First-principles data

Cd3ZnSeTe3 [R3m], -0.75% isotropic strain within the (10-10) plane
functional: GGA-PBEsol
calculated band gap: 0.38 eV

K4HClBr2 [P2/m], +2.25% biaxial strain in the (001) plane, other dimensions held
functional: r²SCAN
calculated band gap: 4.16 eV

TlTeS [P1], +2.25% isotropic strain within the (001) plane
functional: DD-r²SCANH
calculated band gap: 1.68 eV

Hf3TaN3 [R3m]
functional: HSE
calculated band gap: 0.00 eV

SnO2 [I4/m], using the PbO2 cell parameters
functional: DSH
calculated band gap: 3.94 eV
experiment: unstrained SnO2 (rutile, P42/mnm): band gap 3.8 eV (powder, UV-vis-NIR diffuse reflectance)

Cu2CdSiS2Te2 [C2]
functional: WC
calculated band gap: 0.55 eV

CuInTe2 [R3m]
functional: HSE
calculated band gap: 0.00 eV
experiment: CuInTe2 (chalcopyrite, I-42d): band gap 0.95 eV (298 K)

SrAg2GeS4 [I222]
functional: HISS+SOC
calculated band gap: 1.96 eV
experiment: SrAg2GeS4 (tetragonal): band gap 1.73 eV